DFT results

HSE06 with spin-orbit coupling where it matters, over all directions run on Tl2BaTe2 in R-3m finished: conduction-band effective mass = 0.41 m0
Boltzmann equation in r²SCAN run on TaCu3Te4 in No. 215, temperature: 300 finished: average lattice thermal conductivity at room temperature from the Boltzmann transport equation with r2SCAN = 4.43 W m-1 K-1, lowest directional κ_L at room temperature (r2SCAN, phonon BTE) = 4.43 W m-1 K-1, lattice thermal conductivity anisotropy ratio κ_max/κ_min at room temperature (BTE, r2SCAN) = 1.00, r2SCAN BTE mode-averaged phonon linewidth normalized by frequency at room temperature = 1.26 %, fraction of the phonon thermal conductivity carried by interband tunneling at room temperature (r2SCAN BTE) = 0.98 %
DFT (r2SCAN) run on (114) Pt7HoGe2 surface in No. 139 finished: γ_surf = 1.62 J m⁻²
DFT (r2SCAN) run on rhombohedral NiF3 in No. 167 finished: density = 4.51 g cm⁻³, signed distance to the hull of all other phases (positive above) = 10 meV atom⁻¹, cohesive energy per atom = 3.76 eV atom⁻¹, D(E_F) = 0.15 per eV per atom
DFT (r2SCAN) run on TiKSb in No. 129 finished: heat of formation = -0.54 eV atom⁻¹
DFT (r2SCAN) run on BaBi3O4SeI in Pmn21, (010) surface, another cut finished: γ_surf = 0.38 J m⁻²
HSEsol run on AlScO3 in No. 160 finished: magnetic moment per atom = 0.00 Bohr magnetons per atom
r²SCAN+rVV10 run on SnS in No. 92 finished: average volume per atom = 25.2 Å³ per atom [experiment: SnS (Pnma): volume = 24.31 Å³/atom (diffraction)]